Calculated properties

Calculations on HfSe2Br2 (space group C2/m) with rVV10 yield a mean atomic volume of 28 A^3/atom. Calculations on ScInAlN3 (space group P3m1) with DFT-PBEsol yield an ε(0) of 34. With AM05, we obtain for LiBaSb (space group P-6m2) (at the lattice parameters of LiBaAs) a calculated band gap Eg of 0.4 eV. Calculations on infinite-layer CaCuO2 ((110)-plane biaxial strain: -0.8%) with DFT-r2SCAN yield an electron-phonon coupling strength λ of 0.114 and a mean free path of electrons at room temperature of 32.86 nm. Calculations on zinc blende aluminum arsenide ((111)-plane biaxial strain: -2%) with MACE-MPA-0+D3(BJ) (machine-learned potential) yield a mean atomic volume of 22 A^3/atom. Experiment gives unstrained AlAs (F-43m) a volume of 22.67 Å³/atom (diffraction). With r2SCAN+D3(BJ)-ATM, we obtain for Li2SrBr4 (space group C2/m) a mean atomic volume of 30 A^3/atom. With DFT-HSE06, we obtain for RuAl7 (space group Pmmm) a calculated band gap Eg of 0.0 eV. Calculations on LaPt5Al2 (space group I4/mmm) with SG4 yield a lowest zone-center optical phonon frequency (negative if imaginary) of 71.45 1/cm. Calculations on Li2SiF6 (lithium fluorosilicate) (space group P-31m) with r2SCAN+rVV10 yield a ΔEf of -3.4 eV/atom. Experimentally, Li2SiF6 (P321) has a formation enthalpy of -704.4 kcal/mol (298 K). With OFR2, we obtain for HfZrCSe (space group P6_3mc) an average DOS within approximately ±0.2 eV of the Fermi level of 0.189 states/eV per atom. Calculations on TaNi6Sn (space group P4/mmm) with rev-vdW-DF2 yield a ΔEf of -0.3 eV/atom. With HSE06+D3, we obtain for C2BrNO (space group P-1) a calculated band gap Eg of 4.6 eV. Calculations on In3Ga2P2Sb3 (space group C2) with HISS yield a mean atomic volume of 28 A^3/atom. With DFT-HSE06, we obtain for CsBrF6 (caesium hexafluorobromate) (space group R-3m) ((11-20)-plane biaxial strain: +2.25%) a unit-cell parameter a of 5.981 angstrom, a length of lattice vector c of 16.51 angstrom, a ρ of 3.245 g/cm3, an average distance from each atom to its closest neighbor of 2.046 angstrom, a minimum first-shell coordination distance d_min of Cs of 3.340 angstrom and a distance from Cs to its farthest first-shell neighbor of 3.444 angstrom. Calculations on NbPt3 (space group Pm-3m) with DFT-r2SCAN yield a lowest zone-center optical phonon frequency (negative if imaginary) of 101.4 1/cm. With DFT-HSE06, we obtain for Sc4HfTiIr6 (space group C2/m) (+1% biaxial strain in the (100) plane, other dimensions held) a calculated band gap Eg of 0.0 eV. With DFT-PBEsol, we obtain for Mg6PtAg (space group I4/mmm) a bulk modulus B of 55 GPa. Calculations on Cd2MnO3 (space group P6_3mc) with HISS (remark: not the ground state) yield a mean atomic volume of 15 A^3/atom. With MS-PBEl, we obtain for NbAlN2 (space group P3m1) a ΔEf of -0.8 eV/atom. Calculations on CsAuSe3 (space group C2/c) with vdW-DF-cx yield a calculated band gap Eg of 1.1 eV. With DFT-r2SCAN, we obtain for In3Al4SbAs6 (space group Cm) an average distance d_avg from Al to the 4 nearest atoms of 2.497 angstrom. With DFT-r2SCAN, we obtain for TaCuCo4 (space group F-43m) an average DOS within approximately ±0.2 eV of the Fermi level of 1.021 states/eV per atom, a spin polarisation near the Fermi level of -58.22 % and a highest spin magnetic moment among all atomic sites of 1.663 Bohr magnetons. With revPBE0+SOC, we obtain for WMo3Se4Te4 (space group P3m1) a calculated band gap Eg of 1.1 eV. Calculations on Ti3InGa2 (space group P4/mmm) with DFT-PBEsol yield an elastic stiffness c33 of 187.4 GPa, an elastic stiffness c44 of 100.3 GPa, a direction-averaged Drude plasma frequency of 4.233 eV, an ωp (basal plane) of 4.858 eV, an ωp ∥ c of 2.562 eV and a directionally averaged resistivity–mean free path product of 11.59 10⁻¹⁶ Ω m².